Simulation summary

## Al$_6$PAs$_5$ (P$\bar{4}$m2, tetragonal)
DFT (r2SCAN) results
lattice parameter a: 3.990 Å
c-axis length: 16.92 Å
ρ$_{calc}$: 3.498 g/cm3
average nearest-neighbor distance: 2.438 Å
shortest As–neighbor distance in the first coordination shell: 2.451 Å
first-shell As bond distance (max.): 2.453 Å

## L12 TiRh$_3$, -3% uniaxial strain along [111]
BEEF-vdW results
mean atomic volume: 14 Å^3/atom
observed: unstrained TiRh3 (Pm-3m): volume 13.96 Å³/atom (diffraction)

## ZnHg$_7$SSe$_7$ (P3m1, trigonal)
PET-MAD-S 1.6+D3(BJ) (machine-learned potential) results
G$_{VRH}$: 14.33 GPa
aggregate Young's modulus Y (VRH): 39.30 GPa
elastic stiffness coefficient c$_{11}$: 67.88 GPa
elastic stiffness coefficient c$_{12}$: 42.87 GPa
elastic stiffness coefficient c$_{13}$: 37.04 GPa
elastic stiffness coefficient c$_{33}$: 90.68 GPa

## Cd$_3$ZnSe$_3$Te (Cm, monoclinic), -1.5% uniaxial strain along [100]
hybrid DFT (HSE06) results
first-shell Te bond distance (max.): 2.800 Å
average transverse strain: 0.506 %

## ordered Ta$_{1.5}$Nb$_{0.5}$W (Cmm2, orthorhombic)
DFT-PBEsol results
density of electronic states g(E) within roughly 0.2 eV on either side of the Fermi level: 0.922 states/eV per atom
G$_{VRH}$: 81.20 GPa
aggregate Young's modulus Y (VRH): 218.2 GPa
Drude ħω_p (rms average over x, y and z): 7.272 eV
⟨ρλ⟩ (orientational average): 6.069 10⁻¹⁶ Ω m²
VRH Poisson's ratio: 0.344

## LaZrNi$_2$Ge$_2$ (P$\bar{3}$m1, trigonal)
optPBE-vdW results
mean atomic volume: 19 Å^3/atom

## AlInGaBAs4 (Pm)
DD-r2SCANH results
calculated energy band gap: 0.9 eV

## ReO3-type WO$_3$
DFT (LDA) results
mean atomic volume: 14 Å^3/atom
observed: WO3 (P21/c): volume 13.24 Å³/atom (diffraction)

## InAl3N2P2 (P3m1)
MACE-MPA-0 (machine-learned potential) results
lowest optical-branch frequency at the BZ center (negative for an imaginary mode): 73.29 cm⁻¹

## In$_5$Al$_2$As$_4$Bi$_3$ (R3m, rhombohedral), on the lattice of In5Al2As4Sb3
DFT (r2SCAN) results
density of electronic states g(E) within roughly 0.4 eV on either side of the Fermi level: 0.061 states/eV per atom

## LaAuZnSb$_2$ (P3m1, trigonal)
DFT-PBEsol results
remark: without LO-TO splitting
highest phonon wavenumber at q = 0 (without LO–TO splitting): 180 cm⁻¹

## Ca$_3$ZnAl$_3$In$_2$ (P$\bar{6}$2m, hexagonal)
SevenNet-0 (machine-learned potential) results
bulk modulus K: 46 GPa

## BaS$_3$ (Aea2, orthorhombic)
DFT (r2SCAN) results
ρ$_{calc}$: 3.388 g/cm3
average nearest-neighbor distance: 2.343 Å
lattice parameter a: 7.044 Å
unit-cell edge length b: 8.630 Å
c-axis length: 7.531 Å
mean distance d$_{avg}$ of the 9 nearest atoms from the Ba site: 3.305 Å
observed: BaS3 (P-421m): density 3.94 g/cm³

## BeCdSnSiP4 (I-4)
PET-OMat-S (machine-learned potential) results
elastic stiffness coefficient c$_{44}$: 54.17 GPa
highest zone-center phonon frequency of the computed cell: 500.5 cm⁻¹
BeCdSn$_2$P$_4$–BeCdSi$_2$P$_4$ mixing energy (I$\bar{4}$ endmembers as reference): 28.25 meV per atom
VRH Poisson's ratio: 0.259
longitudinal wave speed c$_L$ in a polycrystal: 5.744 km/s
aggregate shear-wave velocity V$_S$: 3.275 km/s

## RuPb$_2$ (I4/mcm, tetragonal), at 4.5 GPa
hybrid DFT (HSE06) results
density of electronic states g(E) within roughly 0.2 eV on either side of the Fermi level: 0.502 states/eV per atom

## Sc$_2$TiN (Immm, orthorhombic)
DFT-PBEsol results
remark: without LO-TO splitting
highest phonon wavenumber at q = 0 (without LO–TO splitting): 563 cm⁻¹

## cubic LaFeO$_3$ (Pm$\bar{3}$m, cubic)
CHGNet 0.3.0 (machine-learned potential) results
remark: without LO-TO splitting
highest phonon wavenumber at q = 0 (without LO–TO splitting): 528 cm⁻¹
observed: LaFeO3 (Pnma): highest zone-centre phonon 642 cm⁻¹ (at 80 K, by Raman scattering, on a powder)

## InGaAl2N4 (I-42m)
DFT (r2SCAN) results
lowest optical-branch frequency at the BZ center (negative for an imaginary mode): 179.9 cm⁻¹

## Cd$_2$Mg$_5$S$_7$ (R3m, rhombohedral)
DFT (r2SCAN) results
remark: without LO-TO splitting
highest phonon wavenumber at q = 0 (without LO–TO splitting): 416 cm⁻¹

## HfTiSe2Te2 (P-3m1)
DFT (LDA) results
formation energy: -1.0 eV per atom

## SrY$_2$P (R$\bar{3}$m, rhombohedral)
MACE-MPA-0 (machine-learned potential) results
elastic stiffness coefficient c$_{11}$: 73.75 GPa
elastic stiffness coefficient c$_{12}$: 20.92 GPa
elastic stiffness coefficient c$_{13}$: 17.76 GPa
elastic stiffness coefficient c$_{33}$: 45.78 GPa
elastic stiffness coefficient c$_{44}$: 0.98 GPa

## Ti$_2$MoAl (P4/mmm, tetragonal)
DFT (r2SCAN) results
Debye temperature derived from elastic moduli: 439.3 K

## Cu$_4$TiTe$_2$S$_2$ (Fmm2, orthorhombic)
DFT-PBEsol results
remark: doubtful
mean electronic dielectric constant ε$_∞$: 12.26
directionally averaged long-wavelength refractive index: 3.502

## ZnSnN2 (R3m)
PET-MAD-S 1.6 (machine-learned potential) results
directionally averaged lattice thermal conductivity κ$_L$ at 300 K: 50.64 W/m-K
κ$_L$ (⊥ c, 300 K): 57.70 W/m-K
lattice thermal conductivity κ$_L$ along c at 300 K: 36.51 W/m-K
mean phonon thermal conductivity κ$_{ph}$ at 300 K, excluding phonon-isotope scattering: 61.20 W/m-K

## ordered GaP$_{0.6}$As$_{0.4}$ (Cm, monoclinic)
DFT-PBEsol results
hole effective mass (harmonic mean over directions): 0.170 m0
G$_{VRH}$: 48.98 GPa
aggregate Young's modulus Y (VRH): 121.6 GPa
VRH Poisson's ratio: 0.241
calculated Vickers hardness (empirical relation): 7.396 GPa

## Zr3V2NbN6 (P3m1)
r2SCAN+SOC results
calculated energy band gap: 0.0 eV

## CaTiPt$_2$Ga (I$\bar{4}$m2, tetragonal)
OFR2 results
formation energy: -0.9 eV per atom

## W2IrCo (P4/mmm)
WC results
density of electronic states g(E) within roughly 0.2 eV on either side of the Fermi level: 0.606 states/eV per atom
average band velocity magnitude at E$_F$: 5.028 10⁵ m/s

## Cd2SeO (Cm)
hybrid DFT (HSE06) results
calculated energy band gap: 0.9 eV

## As$_3$PS$_6$ (Pm, monoclinic)
HSE06+D3(BJ) results
formation energy: -0.1 eV per atom

## AlSiS (R$\bar{3}$m, rhombohedral), +1.5% biaxial strain in the (0001) plane
r2SCAN+rVV10 results
strain energy: 4.723 meV per atom
mean biaxial stress (tension positive): 2.346 GPa

## Hf$_2$NbAs (P4/mmm, tetragonal)
DFT-PBEsol results
lowest optical-branch frequency at the BZ center (negative for an imaginary mode): 83.58 cm⁻¹